Simulation summary

Q: What does DFT (PBE) give for TiMo (P2<sub>1</sub>/m)?
A: The separation of the closest pair of atoms is 2.665 Å.

Q: What does SevenNet-0 (machine-learned potential) give for LaGdO<sub>2</sub>S (P3m1)?
A: The formation enthalpy is -3.17 eV/atom.

Q: What does DFT (PBE) give for CaCu5-type SrCu<sub>5</sub>?
A: The electronic DOS in a window of about ±0.4 eV centered on the Fermi energy is 0.421 states/eV per atom.

Task: estimate the hybrid DFT (HSE06) result for a (0 1 0) slab of arsenopyrite (FeAsS) (11.2 Å slab) (remark: doubtful: the step to a band edge, which was taken from another method's bands, may not hold here).
Answer: computed band gap 0.80 eV
Experimentally, bulk FeAsS (P21/c) has a band gap of 0.78 eV.

Task: estimate the DFT (PBEsol) result for the RuFe<sub>2</sub>(1 0 0) surface (Fmmm) (5.7 Å slab).
Answer: net magnetization 1.79 Bohr magnetons per atom

Task: estimate the DFT (PBE) result for W2SeTe3 (Pmm2) (remark: doubtful).
Answer: hole effective mass m<sub>h</sub>* harmonically averaged over directions 0.555 mₑ

Q: What does HSEsol give for a neutral vacant S site in ordered WS<sub>0.5</sub>Se<sub>1.5</sub> (P3m1) (24-atom host supercell)?
A: The computed largest energy gap near the Fermi level is 0.855 eV and the computed occupied-unoccupied gap is 0.855 eV.

Q: What does DFT (PBEsol) give for spinel ZnSc<sub>2</sub>O<sub>4</sub>?
A: The hole effective mass m<sub>h</sub>* harmonically averaged over directions is 0.930 mₑ.

Task: estimate the DFT (PBEsol) result for AuCuSn<sub>8</sub> (C222).
Answer: average volume per atom 24.1 A^3/atom

Task: estimate the PBEsol0 result for ordered In<sub>0.8</sub>Ga<sub>0.2</sub>As (Imm2).
Answer: computed band gap 0.88 eV
In experiments on In0.8Ga0.2As (alloy, F-43m), the band gap is 0.51 eV (film, 300 K, direct; epitaxial single crystal on (100) GaAs, n = 1e17-1e18 cm-3, electroreflectance).

Q: What does PET-OMat-S (machine-learned potential) give for Pd<sub>2</sub>Zn (Pnma)?
A: The average volume per atom is 14.8 A^3/atom.

Q: What does DFT-LDA give for rhombohedral CrCl3 (R-3)?
A: The maximum local spin moment is 2.749 μ_B.
Experiment gives CrCl3 (R-3) an ordered moment of 2.86 μB (for Cr, at 5.5 K, by neutron diffraction, on a single crystal).